* CdLaLuSiO6 [R3]: r²SCAN volume 11.9 Å³/atom
* BeAl2TeSe3 [P1]: r²SCAN+rVV10 volume 23.8 Å³/atom
* eta-AuSn$_{4}$ [#68], -0.8% uniaxial strain along [001]: MACE-MPA-0 (machine-learned potential) volume 26.1 Å³/atom; vs lab value: unstrained AuSn4 (Aea2): volume 24.84 Å³/atom (diffraction)
* B$_{2}$Al$_{4}$Sb$_{5}$As [#156]: r²SCAN volume 24.6 Å³/atom
* Ga$_{2}$Al$_{3}$P$_{5}$ [#160], at 2 GPa: r²SCAN volume 20.0 Å³/atom
* NaZr$_{2}$BiTe$_{2}$ [#166], at 3 GPa: PET-OMAD-S (machine-learned potential) (remark: doubtful: it relaxed to a cell whose proportions differ from the given one's by over 8%) volume 25.5 Å³/atom
* Ag$_{2}$La$_{3}$In [#123]: r²SCAN+rVV10 volume 28.3 Å³/atom
* LiSb3O4Cl2 [Amm2], +2% biaxial strain in the (100) plane: MACE-MPA-0 (machine-learned potential) volume 17.8 Å³/atom
* NiCo$_{2}$Cd$_{3}$ [#123]: GGA-PBEsol volume 14.4 Å³/atom
* Hf$_{2}$TiSiO$_{8}$ [#35]: BEEF-vdW volume 11.0 Å³/atom
* Si$_{2}$GeSn [#156], -3% biaxial strain in the (10-10) plane: GFN1-xTB (tight binding) volume 23.7 Å³/atom
* K2ThBr6 [P-31m], -2% uniaxial strain along [11-20]: r²SCAN+rVV10+SOC volume 39.1 Å³/atom
* ZnCdSn$_{3}$O$_{8}$ [#8]: r²SCAN volume 13.0 Å³/atom
* La$_{4}$CuIn$_{3}$ [#25]: vdW-DF3-opt1 volume 29.7 Å³/atom
* TiNiPt$_{5}$ [#123]: PET-OMat-S (machine-learned potential) volume 15.7 Å³/atom
* MgHg2Se2Te [Cm]: GGA-PBEsol volume 29.8 Å³/atom
* In$_{2}$Al$_{2}$PSb$_{3}$ [#115]: PET-OMAD-S (machine-learned potential) volume 29.4 Å³/atom
* Sr2AsI [R-3m]: GGA-PBEsol volume 34.6 Å³/atom
* B8 AlAs: GGA-PBEsol volume 18.0 Å³/atom; vs lab value: AlAs (F-43m): volume 22.67 Å³/atom (diffraction)
* VGeP [#107]: HSEsol volume 12.8 Å³/atom
* Si$_{3}$GeN$_{4}$O$_{2}$ [#1]: r²SCAN volume 12.3 Å³/atom
* ZrP2O6F2 [P-3m1], +3% biaxial strain in the (0001) plane: r²SCAN+D3(BJ) (remark: doubtful) volume 13.5 Å³/atom
* rhombohedral BaTiO$_{3}$, at 5 GPa: GGA-PBEsol volume 12.3 Å³/atom; vs lab value: BaTiO3 (R3m) at ambient pressure: volume 12.84 Å³/atom (diffraction)
* Sc$_{3}$In$_{2}$Ga [#123]: r²SCAN volume 21.0 Å³/atom